DFT results

At the HSE06 level, LaCa in P4/nmm, No. 129 shows a computed band gap of 0.00 eV.

According to HSE06, MgIr₃ in Cmmm, No. 65 (in the Ir₃Zn lattice) has a computed band gap of 0.00 eV.

According to LC-ωPBE, SnMgF₆ in Fm3̄m, No. 225 has a computed band gap of 13.48 eV.

According to r2SCAN, Hg2SnGeP4 in I-4 (on the lattice of Hg2SnGeAs4) has a computed band gap of 0.00 eV.

At the LDA level, NbInMg₄O₈ in F4̄3m, No. 216 shows a computed band gap of 3.10 eV.

At the HSEsol+SOC level, AgSb₃ in P4/mmm, No. 123 (in the AgIn₃ lattice) shows a computed band gap of 0.00 eV.

At the HSE06 level, NaO₃ in P2₁, No. 4 (ε_[001] = -1%, uniaxial) (remark: doubtful: it relaxed to a cell whose proportions differ from the given one's by over 8%) shows a computed band gap of 0.00 eV.

At the r2SCAN+SOC level, YLuAl2 in P4/mmm shows a computed band gap of 0.00 eV.

According to HSE06, AgYSe₂ in P2/m, No. 10 has a computed band gap of 2.44 eV.

According to HSE06, ZnPdLa₂As₂O₂ in P4̄m2, No. 115 (ε_[100] = +1.6%, uniaxial) has a computed band gap of 0.00 eV.

According to HSE06, Rh2PtGa in P4/mmm has a computed band gap of 0.00 eV.

According to r2SCAN, VErO₄ in I4₁/a, No. 88 has a computed band gap of 2.65 eV.

At the HSE06 level, Al₃Ga₂NiSc₃ in P6̄2m, No. 189 shows a computed band gap of 0.00 eV.

According to PBEsol, Mg2CdZnTe4 in I-4 has a computed band gap of 1.62 eV.

At the HSE12s level, Bi₂MgO₆ in P3̄1m, No. 162 shows a computed band gap of 2.04 eV. Experimentally, Bi2MgO6 (P42/mnm) has an optical gap of 1.8 eV (at an unstated temperature, on a degenerate n-type polycrystal).

According to LDA, ZnMn₂Sc₃ in P4/mmm, No. 123 has a computed band gap of 0.00 eV.

At the BLYP level, Sr₂ZnAsBi in P2₁/m, No. 11 (in the Sr₂ZnPBi lattice) shows a computed band gap of 0.23 eV.

According to MN15-L, chalcopyrite AlAgS₂ in I4̄2d, No. 122 (ε_[001] = -1%, uniaxial) has a computed band gap of 2.82 eV. When unstrained AlAgS2 (I-42d) is measured, the band gap is 3.13 eV (single crystal, room-temperature gap).

At the LDA level, SrO₂ in Immm, No. 71 (ε_[100] = -2%, uniaxial) shows a computed band gap of 1.94 eV.

At the vdW-DF-cx level, Ti₂SSe₂Te in P3m1, No. 156 (in the Hf₂SSe₂Te lattice) shows a computed band gap of 0.00 eV.

According to CAM-B3LYP, PbAt₂ in P6₃mc, No. 186 has a computed band gap of 4.53 eV.

At the HISS level, VPd2Pt in P4/mmm (-2.4% biaxial strain in the (100) plane) shows a computed band gap of 0.00 eV.

According to PBE0, ordered Sc₀.₈₇₅In₀.₁₂₅N in P4/mmm, No. 123 has a computed band gap of 1.75 eV.

According to LDA, Nb₃V₂N₅ in P6̄m2, No. 187 has a computed band gap of 0.00 eV.

According to HISS, RhPtFeGe in F4̄3m, No. 216 has a computed band gap of 0.00 eV.

At the HSE06 level, Hg₂GeTe₄ in I4̄, No. 82 (+2.25% shear deformation between [001] and [100]) shows a computed band gap of 0.82 eV. Experimentally, unstrained Hg2GeTe4 (I-4) has a band gap of 0.4 eV (polycrystal, Goldsmid-Sharp estimate from the measured Seebeck maximum).

According to optB86b-vdW, KCsAs₂O₄ in C2, No. 5 (in the CsKSb₂O₄ lattice) has a computed band gap of 2.50 eV.

At the r2SCAN level, Ti₂ZrNb₃N₆ in P4/mmm, No. 123 shows a computed band gap of 0.00 eV.

According to HSE06, AlN in F4̄3m, No. 216 (under biaxial strain of +1.5% in the (001) plane) has a computed band gap of 4.45 eV. As measured, unstrained AlN (zinc blende, F-43m) has a band gap of 5.34 eV (indirect).

At the PBEsol level, CoMnAs₄ in P2/m, No. 10 shows a computed band gap of 0.00 eV.

According to r2SCAN, Ga2AlP3 in I-4m2 (at 4.5 GPa) has a computed band gap of 1.81 eV.

At the GW (G0W0 from PBE) level, BeH₂ in I4̄2d, No. 122 shows a computed band gap of 7.10 eV.